DFT results

[r2SCAN+SOC] LuScAu2O6 (P2/m), +1.5% biaxial strain in the (100) plane: volume = 13.7 Å3/atom
[DFT (PBEsol)] cadmium telluride (CdTe), +2% biaxial strain in the (110) plane (remark: without LO-TO splitting): maximum zone-center phonon frequency (no LO-TO splitting) = 136 cm⁻¹ [experiment: unstrained CdTe (F-43m): highest zone-centre phonon 141 cm⁻¹ (Raman scattering)]
[DFT (PBEsol)] Cd2Zn3Al (R-3m): ρ_0λ along c = 7.024 10⁻¹⁶ Ω m²
[DFT (PBEsol)] MgCd6SeTe6 (R3m): harmonic mean of the directional hole effective masses = 0.185 m_e, isotropic shear modulus μ (Hill approximation) = 14.11 GPa, isotropic Young's modulus in the Voigt–Reuss–Hill (VRH) scheme = 38.02 GPa, elastic modulus C11 = 64.60 GPa, elastic modulus C12 = 32.27 GPa
[DFT (PBEsol)] PbTe2 (I4/mcm), +4.5% shear strain between [110] and [001] (remark: without LO-TO splitting): maximum zone-center phonon frequency (no LO-TO splitting) = 167 cm⁻¹
[HSE06 hybrid DFT] NbMo2Si6 (C222), +2% biaxial strain in the (001) plane: density of states within about 0.2 eV of the Fermi energy = 0.223 states/eV per atom, strain energy per atom = 14.43 meV per atom, mean in-plane stress σ_∥ (positive = tensile) = 8.185 GPa
[v2-sregTM] Hg4SiGe3Te4 (P3m1), -2.25% biaxial strain in the (0001) plane: density of states within about 0.4 eV of the Fermi energy = 0.242 states/eV per atom
[rSCAN] L12 TiRh3, -3% uniaxial strain along [001]: volume = 13.8 Å3/atom [experiment: unstrained TiRh3 (Pm-3m): volume 13.96 Å³/atom (diffraction)]
[mBEEF] TiTa2NbC4 (P4/mmm): E_form = -0.70 eV/atom
[DFT-LDA] Mo2RuCu (P4mm): density of states within about 0.2 eV of the Fermi energy = 1.039 states/eV per atom, average v_F = 2.540 10⁵ m/s
[PET-OMat-S (machine-learned potential)] TaNi6Ga (P-6m2): elastic modulus C44 = 57.79 GPa, Hill-averaged Poisson ratio = 0.335, longitudinal sound velocity v_l (polycrystalline) = 5.321 km/s, shear sound speed (polycrystalline) = 2.653 km/s, elastic-constant Debye temperature T_D = 388.4 K
[HSE06+D3] ZrSnSSe3 (P3m1), at 0.5 GPa: lowest ω_opt(Γ) (< 0 if imaginary) = 19.87 cm⁻¹
[DFT (PBEsol)] MgPb2SnS4 (P2/m), +2.4% uniaxial strain along [100]: calculated energy gap = 0.00 eV
[optB86b-vdW] D019 Fe3Ga, +0.8% biaxial strain in the (10-10) plane: density of states within about 0.2 eV of the Fermi energy = 0.772 states/eV per atom, spin polarisation of the electronic states near the Fermi level = 6.31 %, largest local magnetic moment (spin contribution) = 2.162 μB [experiment: unstrained Fe3Ga (Fm-3m): ordered moment 1.5 μB (for Fe, 298 K, site A)]
[PET-OMAD-S (machine-learned potential)] Pt2CuGa (I4/mmm) (remark: without LO-TO splitting): maximum zone-center phonon frequency (no LO-TO splitting) = 209 cm⁻¹
[DFT (PBEsol)] TaMoCo6 (P4/mmm): density of states within about 0.2 eV of the Fermi energy = 0.936 states/eV per atom, isotropic shear modulus μ (Hill approximation) = 159.4 GPa, isotropic Young's modulus in the Voigt–Reuss–Hill (VRH) scheme = 402.6 GPa, elastic modulus C11 = 440.6 GPa, elastic modulus C12 = 205.0 GPa, elastic modulus C13 = 204.4 GPa